1. Ca4Po3Te (Pm-3m): r2SCAN+D3(BJ)-ATM volume 33.7 Å³/atom
2. PdSi₂ (Fm-3m): DFT (r2SCAN) volume 16.0 Å³/atom
3. ZnMgCd₄Se₅Te (Cm): PET-OMat-S (machine-learned potential) volume 29.4 Å³/atom
4. t-HfO₂: PET-OMAD-S (machine-learned potential) volume 10.9 Å³/atom [expt.: HfO2 (P21/c): volume 11.53 Å³/atom (diffraction)]
5. Sc2YAl2N5 (R3m), +1.5% biaxial strain in the (0001) plane: DFT-LDA volume 10.7 Å³/atom
6. alpha-V2O5 (Pmmn), +1.5% biaxial strain in the (100) plane: PET-OMAD-S (machine-learned potential) volume 13.1 Å³/atom [expt.: unstrained V2O5 (Pmmn): volume 12.80 Å³/atom (292 K, diffraction)]
7. Y₂O₂Se (I4/mmm): hybrid DFT (HSE06) volume 17.6 Å³/atom
8. ordered Sr₀.₅Ca₀.₅I₂ (Cmmm): PET-MAD-S 1.6 (machine-learned potential) volume 45.7 Å³/atom
9. Ta5V (P4/mmm): MACE-MPA-0 (machine-learned potential) volume 17.5 Å³/atom
10. Ba₂HFI₂ (P-4m2), -0.8% [110] uniaxial strain: optPBE-vdW volume 29.5 Å³/atom
11. YLaO₃ (R-3): DFT (r2SCAN) volume 16.0 Å³/atom
12. In7PAs6 (R3m), -1% uniaxial strain along [11-20]: DFT (PBEsol) volume 27.7 Å³/atom
13. In₂HgCu₂Se₃S₂ (Cm): BEEF-vdW volume 25.5 Å³/atom
14. alpha-quartz SiO₂ (P3₂21): PET-OMAD-S (machine-learned potential) volume 12.9 Å³/atom [expt.: volume 12.57 Å³/atom (diffraction)]
15. MgPtRhHf (I-4m2): hybrid DFT (HSE06) volume 16.3 Å³/atom
16. NbHfZrN₃ (P3m1), -2.25% (0001) biaxial strain: DFT (r2SCAN) volume 11.2 Å³/atom
17. CoCeSi₂ (Cmcm): rVV10 volume 17.1 Å³/atom
18. Mo2Ru3Al (P4/mmm): HSE12s+SOC volume 13.8 Å³/atom
19. ScAlTe3 (P21/m): hybrid DFT (HSE06) volume 33.2 Å³/atom
20. CrCo3Ni (Cm): PET-OMat-S (machine-learned potential) volume 10.8 Å³/atom
21. Ir₂GdSi₂ (I4/mmm): DFT (PBEsol) volume 16.3 Å³/atom
22. NbAlMg₂O₆ (R3): HISS volume 9.9 Å³/atom
23. In₇PAs₄Sb₂ (R3m): PET-MAD-S 1.6 (machine-learned potential) volume 29.8 Å³/atom
24. RuTiNbC (P-6m2): DFT (r2SCAN) volume 13.2 Å³/atom